Simulation summary

Compound	Space group	Case	Method	Volume [Å³ per atom]	experiment
Na3LiDy4Pd24O32	Im-3	no spin	DFT (r2SCAN)	11.9	-
Sc2Zr2C2NHF	R3m	-	DFT (r2SCAN)	11.9	-
Al2PI2Br	I-42d, no. 122	-	DFT (r2SCAN)	31.5	-
LiCa3Zn(PO4)3	Cc, no. 9	-	DFT (r2SCAN)	12.0	-
Lu6Os7Ga16	Fm-3m	-	DFT (r2SCAN)	16.8	-
BaGaSbO	P6_3mc, no. 186	-	r2SCAN+rVV10	25.7	-
Ti2Sn2Nb2N3	P-3m1, no. 164	-	DFT (r2SCAN)	14.9	-
K4Mo14N21	P-6, no. 174	-	DFT (r2SCAN)	12.5	-
ScAlP2	P3m1	-	DFT (r2SCAN)	20.2	-
Th4TiN5	Immm, no. 71	-	DFT (PBEsol)	15.6	-
PbVBO5	P3_121, no. 152	-	r2SCAN+rVV10	12.9	-
Mo3Pt3C	C2/m, no. 12	-	DFT (r2SCAN)	13.9	-
KBa5Po(BO3)3	Iba2, no. 45	-	hybrid DFT (HSE06)	19.0	-
Zn2SnS4	I-4, no. 82	-	hybrid DFT (HSE06)	22.7	-
MgSi2B12	Aem2, no. 39	-	DFT (r2SCAN)	9.4	MgSi2B12 (Pnma): volume = 9.35 Å³/atom (diffraction)
α-Sm2S3	Pnma	-	DFT (r2SCAN)	22.9	-
CaHfN2	Fd-3m, no. 227	-	DFT (r2SCAN)	12.9	-
Ca5Pt2	R-3m, no. 166	-	DFT (r2SCAN)	34.1	-
vanadium(V) oxide	I4/m, no. 87	-	r2SCAN+D4	15.2	V2O5 (Pmmn): volume = 12.80 Å³/atom (292 K, diffraction)
ordered Y2Te1.5S1.5	R3m, no. 160	-	HSE06+D3	27.3	-
strontium scandate	Cmcm, no. 63	-	DFT (r2SCAN)	12.6	-
Cs3Nb9Sb7	P-6m2, no. 187	spin-unpolarized	r2SCAN+rVV10	27.7	-
DyPaO4	R-3m, no. 166	-	DFT (r2SCAN)	12.9	-
K5As4	P2_1, no. 4	-	r2SCAN+rVV10	34.6	-
niobium monoxide	Pm-3m, no. 221	-	DFT (r2SCAN)	12.5	volume = 12.44 Å³/atom (diffraction)
CuCoTe2	P3m1	-	r2SCAN+rVV10	21.1	-
YIF2	P-3m1, no. 164	-	r2SCAN+rVV10	20.9	-
Sr2Pd6Si	R-3m, no. 166	-	DFT (r2SCAN)	18.6	-
MnAs2	Pa-3, no. 205	-	DFT (r2SCAN)	18.6	-
LaZnSbO	R-3m, no. 166	-	hybrid DFT (HSE06)	22.2	-
V2W2IrPt3	I-4m2, no. 119	-	DFT (r2SCAN)	14.5	-
americium monotelluride	Fm-3m, no. 225	-	r2SCAN+rVV10	33.0	-